Calculated properties

| Formula | Space group | Theory | Remark | Result | lab value |
|---|---|---|---|---|---|
| trigonal WSiGe | P3_212, #153 | GGA-PBEsol | - | modulus of rigidity (Hill average) 130.3 GPa; polycrystalline Young's modulus (Hill) 324.6 GPa; highest Γ-point phonon frequency of the simulation cell 361.2 cm-1; mixing enthalpy with respect to P6222 WSi2 and P6222 WGe2 30.70 meV/atom; νH 0.246; longitudinal wave velocity of the polycrystalline aggregate 5.891 km s⁻¹ | - |
| YScInN3 | P4/nmm | PET-OMAD-S+D3(BJ) (machine-learned potential) | - | modulus of rigidity (Hill average) 121.2 GPa; polycrystalline Young's modulus (Hill) 298.7 GPa; c11 356.7 GPa; c12 85.37 GPa; c13 109.2 GPa; c33 351.6 GPa | - |
| orthorhombic Zr8Sn2C4SbAs | Imm2, #44 | MACE-MPA-0 (machine-learned potential) | - | modulus of rigidity (Hill average) 86.85 GPa; polycrystalline Young's modulus (Hill) 220.3 GPa; highest Γ-point phonon frequency of the simulation cell 502.4 cm-1; mixing enthalpy with respect to P-6m2 Zr4SnC2Sb and P-6m2 Zr4SnC2As 11.97 meV/atom; νH 0.268; longitudinal wave velocity of the polycrystalline aggregate 6.173 km s⁻¹ | - |
| TiWCr2N2 | P4mm | PET-OMat-S (machine-learned potential) | - | modulus of rigidity (Hill average) 150.4 GPa; polycrystalline Young's modulus (Hill) 384.8 GPa; c11 477.6 GPa; c12 261.6 GPa; c13 156.1 GPa; c33 512.2 GPa | - |
| cubic BaSnO3 | - | r²SCAN | - | modulus of rigidity (Hill average) 102.7 GPa; polycrystalline Young's modulus (Hill) 253.3 GPa; νH 0.234; longitudinal wave velocity of the polycrystalline aggregate 6.422 km s⁻¹; transverse wave speed cT in a polycrystalline solid 3.787 km s⁻¹; Debye temperature from elastic wave velocities 517.1 K | shear modulus = 99.9 GPa (cubic, ceramic), Young's modulus = 244 GPa (ceramic, 298 K, 95% dense), Poisson's ratio = 0.22 (cubic, ceramic, 298 K, about 95% dense, derived from measured E and G), longitudinal speed of sound = 6373 m/s, or 6.373 km/s (ceramic, 95% dense, ultrasonic pulse-echo), transverse speed of sound = 3.82 km/s (polycrystal, 95% dense, 295 K, ultrasonic pulse-echo), Debye temperature = 522 K (cubic, ceramic, from elastic constants) |
| tetragonal Li2TlAsS4 | I-42m, #121 | GGA-PBEsol | - | modulus of rigidity (Hill average) 14.28 GPa; polycrystalline Young's modulus (Hill) 37.16 GPa; c11 61.17 GPa; c12 33.28 GPa; c13 19.30 GPa; c33 33.88 GPa | - |
| monoclinic CuMnBiSe3 | P2_1/m, #11 | GGA-PBEsol | not the ground state | modulus of rigidity (Hill average) 20.20 GPa; polycrystalline Young's modulus (Hill) 53.85 GPa; maximum local spin moment 4.085 Bohr magnetons; νH 0.333; longitudinal wave velocity of the polycrystalline aggregate 3.308 km s⁻¹; transverse wave speed cT in a polycrystalline solid 1.656 km s⁻¹ | - |
| monoclinic Cs5F4Cl | C2/m, #12 | PET-MAD-S 1.6 (machine-learned potential) | - | modulus of rigidity (Hill average) 9.13 GPa; polycrystalline Young's modulus (Hill) 23.71 GPa; νH 0.298; longitudinal wave velocity of the polycrystalline aggregate 2.714 km s⁻¹; transverse wave speed cT in a polycrystalline solid 1.456 km s⁻¹; Debye temperature from elastic wave velocities 155.9 K | - |
| monoclinic GaAl3As2PBi | Cm, #8 | PET-OMAD-S (machine-learned potential) | - | modulus of rigidity (Hill average) 30.28 GPa; polycrystalline Young's modulus (Hill) 77.82 GPa; highest Γ-point phonon frequency of the simulation cell 374.0 cm-1; mixing enthalpy with respect to R3m GaAl3P3Bi and R3m GaAl3As3Bi 2.028 meV/atom; νH 0.285; longitudinal wave velocity of the polycrystalline aggregate 4.655 km s⁻¹ | - |
| cubic Be3ZnTe4 | P-43m, #215 | PET-MAD-S 1.6 (machine-learned potential) | - | modulus of rigidity (Hill average) 34.31 GPa; polycrystalline Young's modulus (Hill) 84.65 GPa; c11 84.32 GPa; c12 37.33 GPa; c44 44.22 GPa; νH 0.234 | - |
| orthorhombic Al3PAs2 | Imm2, #44 | MACE-MPA-0+D3(BJ) (machine-learned potential) | - | modulus of rigidity (Hill average) 38.04 GPa; polycrystalline Young's modulus (Hill) 100.6 GPa; νH 0.322; Vickers hardness predicted by an empirical model 5.744 GPa; longitudinal wave velocity of the polycrystalline aggregate 6.608 km s⁻¹; transverse wave speed cT in a polycrystalline solid 3.386 km s⁻¹ | - |
| triclinic Cu4Hg2Si2Te7S | P1, #1 | PET-MAD-S 1.6+D3(BJ) (machine-learned potential) | - | modulus of rigidity (Hill average) 19.93 GPa; polycrystalline Young's modulus (Hill) 53.14 GPa; highest Γ-point phonon frequency of the simulation cell 455.1 cm-1; mixing enthalpy with respect to Pmn21 Cu2HgSiS4 and Pmn21 Cu2HgSiTe4 14.58 meV/atom; νH 0.333; longitudinal wave velocity of the polycrystalline aggregate 3.524 km s⁻¹ | - |
| orthorhombic Ba2CuZn | Amm2, #38 | MACE-MPA-0 (machine-learned potential) | - | modulus of rigidity (Hill average) 7.77 GPa; polycrystalline Young's modulus (Hill) 20.11 GPa; νH 0.295; longitudinal wave velocity of the polycrystalline aggregate 2.342 km s⁻¹; transverse wave speed cT in a polycrystalline solid 1.263 km s⁻¹; Debye temperature from elastic wave velocities 129.0 K | - |
| CoCu7Al2 | Pm | PET-OMat-S (machine-learned potential) | - | modulus of rigidity (Hill average) 44.98 GPa; polycrystalline Young's modulus (Hill) 121.1 GPa; highest Γ-point phonon frequency of the simulation cell 441.2 cm-1; mixing enthalpy with respect to R-3m Cu4Al and R-3m Co4Al 15.74 meV/atom; νH 0.346; longitudinal wave velocity of the polycrystalline aggregate 5.045 km s⁻¹ | - |
| monoclinic HfVO4 | C2/m, #12 | GGA-PBEsol | - | modulus of rigidity (Hill average) 51.27 GPa; polycrystalline Young's modulus (Hill) 138.2 GPa; maximum local spin moment 0.754 Bohr magnetons; νH 0.348; longitudinal wave velocity of the polycrystalline aggregate 5.897 km s⁻¹; transverse wave speed cT in a polycrystalline solid 2.847 km s⁻¹ | - |
| triclinic Ca10LiIn | P-1, #2 | PET-OMat-S (machine-learned potential) | - | modulus of rigidity (Hill average) 8.50 GPa; polycrystalline Young's modulus (Hill) 22.04 GPa; highest Γ-point phonon frequency of the simulation cell 249.0 cm-1; mixing enthalpy with respect to C2/m Ca5In and C2/m Ca5Li -0.731 meV/atom; νH 0.296; longitudinal wave velocity of the polycrystalline aggregate 3.943 km s⁻¹ | - |
| monoclinic La4Ir2Rh | C2/m, #12 | PET-OMat-S (machine-learned potential) | - | modulus of rigidity (Hill average) 16.25 GPa; polycrystalline Young's modulus (Hill) 44.31 GPa; νH 0.363; longitudinal wave velocity of the polycrystalline aggregate 2.979 km s⁻¹; transverse wave speed cT in a polycrystalline solid 1.381 km s⁻¹; Debye temperature from elastic wave velocities 150.7 K | - |
| monoclinic Hg8Zn4Se6Te3S3 | Cm, #8 | Stillinger-Weber (force field) | - | modulus of rigidity (Hill average) 20.73 GPa; polycrystalline Young's modulus (Hill) 55.62 GPa; highest Γ-point phonon frequency of the simulation cell 400.1 cm-1; mixing enthalpy with respect to P3m1 Hg4Zn2Se3Te3 and P3m1 Hg4Zn2Se3S3 2.613 meV/atom; νH 0.342; longitudinal wave velocity of the polycrystalline aggregate 3.433 km s⁻¹ | - |
| orthorhombic RaAg2SnS4 | I222, #23 | PET-MAD-S 1.6 (machine-learned potential) | - | modulus of rigidity (Hill average) 12.99 GPa; polycrystalline Young's modulus (Hill) 34.60 GPa; νH 0.332; longitudinal wave velocity of the polycrystalline aggregate 3.105 km s⁻¹; transverse wave speed cT in a polycrystalline solid 1.558 km s⁻¹; Debye temperature from elastic wave velocities 174.1 K | - |
| YGaN2 | P3m1 | PET-OMAD-S (machine-learned potential) | - | modulus of rigidity (Hill average) 35.74 GPa; polycrystalline Young's modulus (Hill) 98.28 GPa; c11 183.7 GPa; c12 101.4 GPa; c13 107.1 GPa; c33 179.9 GPa | - |
| orthorhombic Li6Be3SiGe2 | Imm2, #44 | GGA-PBEsol | - | modulus of rigidity (Hill average) 58.83 GPa; polycrystalline Young's modulus (Hill) 134.7 GPa; highest Γ-point phonon frequency of the simulation cell 504.0 cm-1; mixing enthalpy with respect to F-43m Li2BeSi and F-43m Li2BeGe 0.012 meV/atom; νH 0.145; longitudinal wave velocity of the polycrystalline aggregate 7.157 km s⁻¹ | - |
| monoclinic MgAu8Al2 | C2/m, #12 | PET-OMAD-S (machine-learned potential) | - | modulus of rigidity (Hill average) 25.53 GPa; polycrystalline Young's modulus (Hill) 72.00 GPa; νH 0.410; longitudinal wave velocity of the polycrystalline aggregate 3.325 km s⁻¹; transverse wave speed cT in a polycrystalline solid 1.299 km s⁻¹; Debye temperature from elastic wave velocities 172.2 K | - |
| monoclinic CoPt4Cu7 | P2/m, #10 | MACE-MPA-0 (machine-learned potential) | - | modulus of rigidity (Hill average) 58.28 GPa; polycrystalline Young's modulus (Hill) 157.3 GPa; highest Γ-point phonon frequency of the simulation cell 211.9 cm-1; mixing enthalpy with respect to Cmmm Co5Cu7 and Cmmm Pt5Cu7 -30.05 meV/atom; νH 0.349; longitudinal wave velocity of the polycrystalline aggregate 4.342 km s⁻¹ | - |
| monoclinic BaAg2SnS2Se2 | C2, #5 | PET-OMat-S+D3(BJ) (machine-learned potential) | - | modulus of rigidity (Hill average) 15.42 GPa; polycrystalline Young's modulus (Hill) 40.73 GPa; νH 0.320; longitudinal wave velocity of the polycrystalline aggregate 3.253 km s⁻¹; transverse wave speed cT in a polycrystalline solid 1.672 km s⁻¹; Debye temperature from elastic wave velocities 187.9 K | - |
| Mg2Y3 | P4/mmm | PET-MAD-S 1.6 (machine-learned potential) | - | modulus of rigidity (Hill average) 23.06 GPa; polycrystalline Young's modulus (Hill) 57.88 GPa; c11 56.79 GPa; c12 28.45 GPa; c13 33.55 GPa; c33 49.63 GPa | - |
| Th2NBiO | I-4m2 | r²SCAN | - | modulus of rigidity (Hill average) 47.89 GPa; polycrystalline Young's modulus (Hill) 124.0 GPa; c11 212.3 GPa; c12 52.39 GPa; c13 58.25 GPa; c33 150.4 GPa | - |
| hexagonal Nb2GaN | P6_3/mmc, #194 | PET-OMAD-S (machine-learned potential) | - | modulus of rigidity (Hill average) 79.24 GPa; polycrystalline Young's modulus (Hill) 207.5 GPa; c11 248.7 GPa; c12 105.8 GPa; c13 171.3 GPa; c33 273.4 GPa | - |
| CaCu3Ge4O12 | Im-3 | GGA-PBEsol | - | modulus of rigidity (Hill average) 126.1 GPa; polycrystalline Young's modulus (Hill) 317.1 GPa; c11 397.4 GPa; c12 127.7 GPa; c44 120.7 GPa; maximum local spin moment 0.613 Bohr magnetons | ordered moment = 1.1 μB (polycrystal, for Cu, 5 K, SQUID saturation magnetization per Cu) |
| monoclinic V2OF4 | C2/c, #15 | PET-OMat-S (machine-learned potential) | - | modulus of rigidity (Hill average) 34.98 GPa; polycrystalline Young's modulus (Hill) 88.72 GPa; νH 0.268; longitudinal wave velocity of the polycrystalline aggregate 5.483 km s⁻¹; transverse wave speed cT in a polycrystalline solid 3.086 km s⁻¹; Debye temperature from elastic wave velocities 440.2 K | - |
| monoclinic Ba4Mo2S5O3 | C2/m, #12 | PET-MAD-S 1.6 (machine-learned potential) | - | modulus of rigidity (Hill average) 41.95 GPa; polycrystalline Young's modulus (Hill) 106.7 GPa; highest Γ-point phonon frequency of the simulation cell 427.2 cm-1; νH 0.271; longitudinal wave velocity of the polycrystalline aggregate 4.985 km s⁻¹; transverse wave speed cT in a polycrystalline solid 2.793 km s⁻¹ | - |
| monoclinic Y2AlN3 | C2/m, #12 | MACE-MPA-0 (machine-learned potential) | - | modulus of rigidity (Hill average) 85.63 GPa; polycrystalline Young's modulus (Hill) 216.3 GPa; νH 0.263; longitudinal wave velocity of the polycrystalline aggregate 7.164 km s⁻¹; transverse wave speed cT in a polycrystalline solid 4.062 km s⁻¹; Debye temperature from elastic wave velocities 569.5 K | - |
| monoclinic Ca2Bi2TeSe3Br2 | Cm, #8 | PET-OMat-S+D3(BJ) (machine-learned potential) | - | modulus of rigidity (Hill average) 12.42 GPa; polycrystalline Young's modulus (Hill) 32.40 GPa; highest Γ-point phonon frequency of the simulation cell 226.5 cm-1; mixing enthalpy with respect to C2/m CaBiSe2Br and C2/m CaBiTe2Br 2.035 meV/atom; νH 0.304; longitudinal wave velocity of the polycrystalline aggregate 2.829 km s⁻¹ | - |